Lattice constant c, by material and method

### BaPd5 (P6/mmm)
| source | value | notes |
|---|---|---|
| LDA | 4.292 Å | calculated |
| PBEsol | 4.328 Å | calculated |
| r2SCAN | 4.36 Å | calculated |
| expt. | 4.33 Å | CaCu5 type, X-ray powder diffraction |

### Zr2Ag (I4/mmm)
| source | value | notes |
|---|---|---|
| PBE0 | 12.03 Å | calculated |
| LDA | 11.88 Å | calculated |
| AM05 | 11.98 Å | calculated |
| PBE | 12.11 Å | calculated |
| r2SCAN | 12.02 Å | calculated |
| expt. | 12.004 Å | X-ray powder diffraction |
| expt. | 12.004 Å | MoSi2 type |

### AgTlO2 (R-3m)
| source | value | notes |
|---|---|---|
| r2SCAN | 19.2 Å | calculated |
| expt. | 18.818 Å | 3-layer polytype, powder |

### LiBC (P63/mmc)
| source | value | notes |
|---|---|---|
| PBE | 7.023 Å | calculated |
| r2SCAN | 6.99 Å | calculated |
| PBEsol | 6.949 Å | calculated |
| expt. | 7.055 Å | hexagonal layered, ordered B-C layers, 300 K, x-ray powder diffraction |

### Mg3Hg (P63/mmc)
| source | value | notes |
|---|---|---|
| PBE | 4.966 Å | calculated |
| expt. | 8.64 Å | Na3As type |

### 21H-SiC
| source | value | notes |
|---|---|---|
| HSE06 | 52.77 Å | calculated |
| r2SCAN | 52.86 Å | calculated |
| expt. | 47.85 Å | 19H |
| expt. | 47.75 Å | α, 19-layer |

### LiNbO3-type ScFeO3 (R3c)
| source | value | notes |
|---|---|---|
| PBE | 14.06 Å | calculated |
| expt. | 13.936 Å | powder |

### Cu2TlTe2 (I4/mmm)
| source | value | notes |
|---|---|---|
| PBEsol | 15.33 Å | calculated |
| r2SCAN | 15.49 Å | calculated |
| PBE | 15.65 Å | calculated |
| expt. | 15.21 Å | single crystal, single-crystal X-ray diffraction |

### NdPtSn (P-62m)
| source | value | notes |
|---|---|---|
| PBE | 4.153 Å | calculated |
| expt. | 4.106 Å | Guinier X-ray powder diffraction |

### Nb3MnS6 (P6322)
| source | value | notes |
|---|---|---|
| r2SCAN | 12.56 Å | calculated |
| expt. | 12.629 Å | ordered 2s-NbS2 superstructure, X-ray powder diffraction |

### Zr2AlSb3 (P-4m2)
| source | value | notes |
|---|---|---|
| r2SCAN | 8.786 Å | calculated |
| expt. | 8.725 Å | 295 K, powder X-ray diffraction |

### Ca3CoRhO6 (R-3c)
| source | value | notes |
|---|---|---|
| r2SCAN | 10.71 Å | calculated |
| expt. | 10.73 Å | - |